HgZn2Te3 in Cc, No. 9 / HSE06 with spin-orbit coupling / calculated energy band gap 1.1 eV
LiRh2O4 spinel (111) surface / r2SCAN / surface energy per unit area 1.3 J/m2
CuTcAsO7 in P-1, No. 2 / r2SCAN+U+rVV10 / compression modulus 58 GPa
MoO3 in P212121, No. 19 / HSE06 / calculated direct gap E_g^dir 3.11 eV; vs measured: MoO3 (orthorhombic alpha-MoO3, Pnma): smallest direct gap 3.2 eV (nanostructure, diffuse reflectance spectroscopy)